At the PET-OMat-S (machine-learned potential) level, hexagonal Fe4 Mn1 Nb1 in P-6m2 shows a heat of formation of -0.02 eV per atom.
At the DFT-LDA level, PbCdTe2 in Cm (remark: doubtful) shows a heat of formation of -0.18 eV per atom.
According to DFT (r2SCAN), L10 FePt in P4/mmm (+1.6% biaxial strain in the (001) plane) has a net magnetic moment μ of 1.80 μB per atom. Experimentally, unstrained FePt (P4/mmm) has a net moment of 1.7 μB/atom.
At the DFT-LDA level, tetragonal ordered In0.5Al0.5P in P-4m2 shows a lowest zone-center optical phonon frequency (negative if imaginary) of 98.48 1/cm.